Calculated properties

crystal & symmetry & case & method & remark & result & experiment \\
\hline
CuAgF$_{4}$ & P2$_{1}$/c & (001) surface, slab thickness = 11.4 Å & DFT-LDA & doubtful: it includes the strain energy of another functional's geometry & surface energy 0.30 J m-2 & - \\
Cs2SnBrCl2I3 & Cm & - & GGA-PBE & - & mean nearest-neighbor distance d$_{NN}$(Cl) 2.497 Å; mean nearest-neighbor distance d$_{NN}$(Br) 2.680 Å & - \\
rutile-type SiO$_{2}$ & - & (001) surface, slab thickness = 5.4 Å & PBE+D3(BJ) & - & E$_{vac}$ − E$_{VBM}$ 7.85 eV & SiO2 (amorphous): ionisation energy 9.4 eV \\
PdSi & P2$_{1}$3 & $\mathrm{As_{Si}}$ center, 1 out of 16 & r2SCAN meta-GGA & - & electronic density of states near the Fermi level (within about 0.4 eV) 0.352 states/eV per atom & - \\
TiZrN$_{2}$Cl$_{2}$ & Pmm2 & ultrathin sheet, 2 monolayers & PBE+D3(BJ) & - & electron band mass 0.33 m0 & - \\
α-MoTe$_{2}$ & - & - & DFT-LDA & - & E$_{f}$ -0.32 eV atom⁻¹ & MoTe2 (P21/m): formation enthalpy -84 kJ/mol (powder, 298.15 K, quoted from O'Hare and Hope) \\
GaP & - & film with its surfaces parallel to the (10-10) planes, approx. thickness 10 Å, Sb instead of the outermost P & AM05 & doubtful & electronic density of states near the Fermi level (within about 0.2 eV) 0.110 states/eV per atom & - \\
Pb$_{2}$SSe & R-3m & (11-20) surface, slab thickness = 4.3 Å & HSE06 hybrid DFT & - & conduction band minimum below the vacuum level 2.98 eV & - \\
Ga$_{3}$In$_{2}$As$_{5}$ & R3m & (11-20) surface, slab thickness = 8.4 Å & GGA-PBE & - & conduction band minimum below the vacuum level 3.99 eV & - \\
fluorite-type SrCl$_{2}$ & - & $\mathrm{V_{Sr}}^{0}$ center, 24-atom supercell & LAK & - & total spin moment per cell 2 μB; largest local spin magnetic moment μ$_{spin}$ 0.154 μB & - \\
AlBNP & P3m1 & (11-20) surface, slab thickness = 11.1 Å & GGA-PBE & - & E$_{vac}$ − E$_{VBM}$ 4.98 eV & - \\
InB$_{3}$P$_{2}$Sb$_{2}$ & R3m & $\mathrm{Cd_{In}}$ center, 1 out of 4 & r2SCAN meta-GGA & doubtful & ΔE$_{sub}$ 0.05 eV & - \\
NbHfCN & P4/mmm & (110) surface, slab thickness = 6.7 Å & GGA-PBE & - & mean nearest-neighbor separation 2.191 Å; distance between the top and bottom atomic planes of the slab 4.750 Å; smallest interatomic separation 2.086 Å & - \\
CdCl$_{2}$ & R-3m & ultrathin sheet, 4 monolayers & DFT-LDA & - & E$_{vac}$ − E$_{VBM}$ 8.20 eV & - \\
C16 NiZr$_{2}$ & - & $\mathrm{V_{Ni}}^{0}$ center, supercell of 24 atoms, under nickel-rich conditions & GGA-PBE & - & formation energy 1.96 eV & - \\
CoFeMnSi & F-43m & $\mathrm{Co_{Si}}^{0}$ center, 32-atom supercell & DFT-LDA & - & spin polarization ratio near the Fermi energy 15.98 %; largest local spin magnetic moment μ$_{spin}$ 2.308 μB & - \\